Simulation summary

formula	symmetry	system	functional	remark	volume [Å³ per atom]	lab value
CuSe	P63mc	-	vdW-DF-cx	-	20.7	CuSe (P63/mmc): volume 19.31 Å³/atom (diffraction)
Fe₂As₃O₁₀	No. 11	-	PBE+U	-	13.7	-
MnRhAs	P-62m	-	PET-OMat-S (machine-learned potential)	-	15.0	volume 15.02 Å³/atom (diffraction)
FeB-type HfSi	Pnma	-	MACE-MPA-0 (machine-learned potential)	-	17.0	volume 16.97 Å³/atom (diffraction)
NbSF2	P4/mmm	-	SevenNet-l3i5 (machine-learned potential)	-	20.4	-
WC	No. 186	under biaxial strain of +1.2% in the (0001) plane	DFT (LDA)	-	11.7	unstrained WC (P-6m2): volume 10.38 Å³/atom (300 K, diffraction)
Sc2MnS4Cl2	I4/mmm	-	DFT (LDA)	-	26.4	-
wurtzite ZnSe	P63mc	+0.75% biaxial strain in the (0001) plane	Stillinger-Weber (force field)	-	23.0	unstrained ZnSe (P63mc): volume 22.39 Å³/atom (diffraction)
HfSF2	P4/mmm	-	DFT-PBEsol	-	20.5	-
Y₆ScInN₈	No. 12	under uniaxial strain of -2.4% in the [001] direction	DFT (LDA)	-	13.2	-
CaPbNb₂O₆	No. 99	-	DFT-PBEsol	-	13.0	-
CaAl₂HfO₆	No. 155	at a pressure of 5 GPa	CHGNet 0.3.0+D3(BJ) (machine-learned potential)	-	9.6	-
Na4Mn4PAs3	P4mm	-	SevenNet-l3i5 (machine-learned potential)	doubtful: it relaxed to a cell whose proportions differ from the given one's by over 8%	18.4	-
MgSnAs2	R3m	-3% uniaxial strain along [0001]	DFT-PBEsol	-	27.1	-
Cd₄Se₂STe	No. 25	-	DFT-PBE	-	30.3	-
CaHfO₂Se	No. 38	at a pressure of 10 GPa	DFT-PBE	-	16.7	-
CsCl-type CoAl	-	-	DFT-PBE	-	11.6	-
1T-HfS₂	-	under biaxial strain of +2.4% in the (0001) plane	DFT (LDA)	-	21.5	-
t-Te	-	under uniaxial strain of -3% in the [1-100] direction	PBE+D3(BJ)	-	31.6	unstrained Te (P3121): volume 34.00 Å³/atom (diffraction)
B2 WMo	-	-	DFT-PBEsol	-	15.5	-
Sr₂HfTiO₆	No. 123	under uniaxial strain of -0.5% in the [100] direction	PET-OMat-S (machine-learned potential)	-	13.2	-
CdHgTe2	P-4m2	-	DFT (r2SCAN)	-	35.4	-
anatase TiO₂	-	-	PET-MAD-S 1.6 (machine-learned potential)	-	11.3	volume 11.36 Å³/atom (diffraction)
Hf₃NbN₄	No. 2	C2/m-ordered, unlike-pair fraction 42%	PET-MAD-S 1.6 (machine-learned potential)	-	11.5	-
YScAlN₃	No. 156	under uniaxial strain of -0.8% in the [1-100] direction	DFT-PBE	-	11.5	-
ZnSiN₂	No. 156	under biaxial strain of +0.75% in the (0001) plane	vdW-DF-cx	-	10.7	-
alpha-AgF₂	No. 61	-	DFT (LDA)	-	12.8	volume 13.59 Å³/atom (diffraction)
Mg₃ZnO₄	No. 166	-	r2SCAN+rVV10	-	9.3	-
Y₅Fe₅Cd	No. 63	-	DFT-PBE	-	20.7	-
ScCu2AlO4	C2/m	-	DFT-PBEsol	-	11.3	-
Ga₄P₂AsSb	No. 8	-	vdW-DF	-	25.4	-
In₂Ga₂As₃Sb	No. 160	under uniaxial strain of +1.5% in the [0001] direction	DFT-PBEsol	-	27.1	-